Computed values

Crystal	Space group	Theory	Remark	Result	measured
AgCrSe2	R-3m	r²SCAN+rVV10	-	maximum atomic magnetic moment μ_max 2.99 μB; μ0M 0.00 T; energy by which FM order is favored over the best competing order -5 meV per magnetic atom	AgCrSe2 (R3m): ordered moment 2.7 μB (for Cr, neutron diffraction); AgCrSe2 (hexagonal delafossite-type, polar R3m): saturation moment per atom 0.7 μB (single crystal, in a saturating field, pulsed-field magnetization)
RbAlMoI₇	Cmc2₁	r²SCAN+rVV10	-	maximum atomic magnetic moment μ_max 2.15 μB; μ0M 0.00 T; energy by which FM order is favored over the best competing order -214 meV per magnetic atom	-
UNCl	P4/nmm	DFT (PBE)	-	maximum atomic magnetic moment μ_max 1.57 μB; μ0M 0.38 T; abs(P(EF)) 100 %; energy by which FM order is favored over the best competing order 1 meV per magnetic atom	-
LaMnO₃	Imma	r²SCAN+U	-	maximum atomic magnetic moment μ_max 3.73 μB; μ0M 0.77 T; abs(P(EF)) 100 %; energy by which FM order is favored over the best competing order 93 meV per magnetic atom	LaMnO3 (perovskite, Pnma): ordered moment 3.9 μB (for Mn)
Fe2Ga2S5	P-3m1	r²SCAN+rVV10	-	maximum atomic magnetic moment μ_max 3.35 μB; μ0M 0.00 T	-
NpPtBi	F4̄3m	DFT (r2SCAN)	-	maximum atomic magnetic moment μ_max 3.68 μB; μ0M 0.00 T; abs(P(EF)) 0.0 %; energy by which FM order is favored over the best competing order -18 meV per magnetic atom	-
FrMnF₃	P6₃/mmc	r²SCAN+U	-	maximum atomic magnetic moment μ_max 4.24 μB; μ0M 0.00 T; energy by which FM order is favored over the best competing order -23 meV per magnetic atom	-
Pa₂Pt₂Sn	Cmmm	DFT (r2SCAN)	-	maximum atomic magnetic moment μ_max 0.50 μB; μ0M 0.00 T; abs(P(EF)) 0.0 %; energy by which FM order is favored over the best competing order -13 meV per magnetic atom	-
LaCrO₄	P2₁/c	DFT (r2SCAN)	-	maximum atomic magnetic moment μ_max 0.75 μB; μ0M 0.14 T; energy by which FM order is favored over the best competing order 2 meV per magnetic atom	-
EuCN2	R-3m	DFT (r2SCAN)	-	maximum atomic magnetic moment μ_max 6.75 μB; μ0M 1.23 T; abs(P(EF)) 100 %; energy by which FM order is favored over the best competing order 6 meV per magnetic atom	-
MnNb₂S₄	Pnnm	HSE06+D3	-	maximum atomic magnetic moment μ_max 4.23 μB; μ0M 0.00 T; energy by which FM order is favored over the best competing order -69 meV per magnetic atom	-
Mn₄Ir₄H	P4/mmm	DFT (r2SCAN)	-	maximum atomic magnetic moment μ_max 3.45 μB; μ0M 0.00 T; abs(P(EF)) 0.0 %; energy by which FM order is favored over the best competing order -174.1 meV per magnetic atom	-
TlFeF3	Cmmm	r²SCAN+U	-	maximum atomic magnetic moment μ_max 3.49 μB; μ0M 0.00 T; energy by which FM order is favored over the best competing order -35 meV per magnetic atom	-
Ni₂Al	I4/mmm	DFT (r2SCAN)	the magnetic order is undecided	maximum atomic magnetic moment μ_max 0.16 μB; μ0M 0.00 T; abs(P(EF)) 0.0 %; energy by which FM order is favored over the best competing order -0.9 meV per magnetic atom	-
K₂CuPdCl₆	P2₁	r²SCAN+rVV10	the magnetic order is undecided	maximum atomic magnetic moment μ_max 0.58 μB; μ0M 0.05 T; energy by which FM order is favored over the best competing order 0.0 meV per magnetic atom	-
CsCrI3	C2/c	DFT (r2SCAN)	-	maximum atomic magnetic moment μ_max 3.69 μB; μ0M 0.00 T; energy by which FM order is favored over the best competing order -8.5 meV per magnetic atom	CsCrI3 (β, Pbcn): ordered moment 3.16 μB (for Cr, 1.2 K, neutron diffraction)